scandium borate (ScBO3) [C2/c, no. 15] was studied in DFT (r2SCAN), where its ΔH_f equals -3.25 eV per atom. The (411) surface of tetragonal Mo5Si3 [I4/mcm] was studied in DFT (PBEsol), where its workfunction equals 4.43 eV. Within band alignment in G0W0 (on r2SCAN's bands), the (110) facet of Y3AlO6 [Cmc2_1, no. 36] is found to have an IP (G0W0, most stable surface) of 6.81 eV and an EA (G0W0, most stable surface) of 0.04 eV. Within hybrid DFT (HSE06), Ho2MgO4 [Fd-3m, no. 227] (remark: 4f levels left out) is found to have a calculated E_g (direct) of 5.44 eV. Ba15FeP48 [P1, no. 1] was studied in r2SCAN+rVV10, where its atomic volume equals 24.7 A^3/atom. Ca2Al3Si [R-3m, no. 166] was studied in DFT (r2SCAN), where its mass density equals 2.60 g cm⁻³, its energy above the convex hull of competing phases equals 35 meV per atom and its electronic density of states at the Fermi level N(E_F) equals 0.38 per eV per atom. Zr2CO [R-3m] was studied in DFT (r2SCAN), where its mass density equals 6.90 g cm⁻³, its energy above the convex hull of competing phases equals 27 meV per atom, its atomisation energy per atom equals 7.43 eV per atom and its electronic density of states at the Fermi level N(E_F) equals 0.26 per eV per atom. Within r2SCAN+rVV10, the (132) surface of MgZn4Se5 [I-4] is found to have a surface energy γ of 0.57 J m⁻². The (112) facet of GdNi2Sn2 [P4/nmm, no. 129] was studied in DFT (r2SCAN), where its surface energy γ equals 1.18 J m⁻². Cu2MoO5 [C2/m, no. 12] was studied in r2SCAN+U (remark: the magnetic order is undecided), where its maximum on-site magnetic moment equals 0.70 Bohr magnetons, its saturation magnetization equals 0.11 T and its energy of the lowest non-ferromagnetic order relative to the ferromagnetic state equals -6 meV per magnetic atom. Sc2Ru12P7 [P-6] was studied in DFT (r2SCAN), where its mass density equals 8.69 g cm⁻³, its energy above the convex hull of competing phases equals -27 meV per atom, its atomisation energy per atom equals 5.89 eV per atom and its electronic density of states at the Fermi level N(E_F) equals 0.48 per eV per atom. LiSrGaN2 [C2/m] was studied in an estimate of Ce³⁺'s light (PBEsol ΔSCF and a learned potential's force constants), where its predicted Stokes shift ΔS of the Ce³⁺ activator equals 0.21 eV and its est. emission FWHM per band (Ce³⁺ doublet, 300 K) equals 187 meV. Within DFT (r2SCAN), CaTh(AsO4)2 [I-4m2, no. 119] is found to have an atomic volume of 14.0 A^3/atom. He at an interstitial site in Ti8ON3 [C2/m, no. 12] was studied in DFT (r2SCAN), where its net cell magnetic moment change ΔM for one added He atom equals 0.00 Bohr magnetons. Within a fit to the RPA's screening (on r2SCAN's bands), MgO2 [Pa-3] is found to have a screening parameter of 1.50 Å⁻¹. SrAg2GeS4 [I222] was studied in DFT (r2SCAN), where its mass density equals 4.63 g cm⁻³, its energy above the convex hull of competing phases equals -23 meV per atom and its atomisation energy per atom equals 3.79 eV per atom. When SrAg2GeS4 (tetragonal, I-42m) is measured, the density is 4.688 g/cm³ (calculated from X-ray cell). Within r2SCAN+rVV10, Ba2GeTe2Se2 [P2_1/m, no. 11] is found to have a magnetic moment of 0.00 μB per atom. Within r2SCAN+D4, BiSb2Se2 [C2/m, no. 12] is found to have an exfoliation energy normalised by in-plane area of 25.2 meV/Å^2. Within DD-r2SCANH with spin-orbit coupling, Al2SiTe [I-42d, no. 122] is found to have a DD-r²SCANH E_g(min. direct) − E_g(fundamental) of 0.00 eV. Within DFT (r2SCAN), the (111) facet of Sr2RuTaO6 [C2/m, no. 12] is found to have a surface energy γ of 1.42 J m⁻². The (001) surface of MgCdGe2P4 [I-4] was studied in r2SCAN+rVV10, where its surface energy γ equals 1.03 J m⁻². Within DFT (r2SCAN), H at an interstitial site in Hf3ZrN [Cm, no. 8] is found to have a binding energy of a single interstitial H atom of 0.86 eV, a V(host + one H atom) − V(host) of 1.5 Å3 and a net cell magnetic moment change ΔM for one added H atom of 0.00 Bohr magnetons. Within r2SCANh, ScIrO4 [P2_1/c, no. 14] is found to have a ΔH_f of -2.04 eV per atom. Within DFT (r2SCAN), the (103) facet of ErWC2 [Pnma, no. 62] is found to have a workfunction of 3.53 eV.